First-principles data

Formula & Symmetry & System & expt. & Functional & Remark & Atomic volume [Å3/atom] \\
\hline
FeNiO$_2$ & No. 12 & uniaxial strain ε = -1% along [010] & - & SevenNet-l3i5 (machine-learned potential) & doubtful: it relaxed to a cell whose proportions differ from the given one's by over 8% & 10.1 \\
C15 ThRu$_2$ & - & (001) in-plane biaxial strain of +1% & unstrained ThRu2 (Fd-3m): volume = 18.67 Å³/atom (diffraction) & DFT (r2SCAN) & - & 18.6 \\
CsKMnF$_6$ & No. 216 & - & - & MACE-MPA-0 (machine-learned potential) & - & 18.9 \\
ZrTaSi2 & Pmmm & - & - & PET-OMAD-S (machine-learned potential) & - & 16.4 \\
Ag$_{11}$CuSn$_4$ & No. 38 & (001) in-plane biaxial strain of +2.4% & - & PET-OMat-S (machine-learned potential) & - & 19.4 \\
TaMoN2 & P-6m2 & - & - & DFT (PBEsol) & - & 10.2 \\
Sr$_2$SnTiO$_6$ & No. 25 & - & - & DFT (PBEsol) & - & 12.7 \\
alpha-NaAlH$_4$ & - & - & volume = 11.92 Å³/atom (diffraction) & PBE+D3 & - & 11.2 \\
CSi$_3$ & No. 166 & - & - & MACE-MPA-0 (machine-learned potential) & - & 15.0 \\
Fe$_2$AlO$_4$ spinel & No. 227 & (111) in-plane biaxial strain of +0.75% & - & DFT (PBEsol) & - & 10.1 \\
AgGaSSe & No. 156 & - & - & PBE+D3(BJ) & - & 24.2 \\
GaAl$_4$P$_5$ & No. 44 & pressurized to 1.5 GPa & - & PET-OMAD-S (machine-learned potential) & - & 20.0 \\